hexagonal TbCd3 in P63/mmc, hexagonal; DFT (r2SCAN); volume: 23.2 Å³/atom [observed: volume 23.12 Å³/atom (diffraction)]
C12H11ClN4O in P-1; r²SCAN+rVV10; volume: 9.9 Å³/atom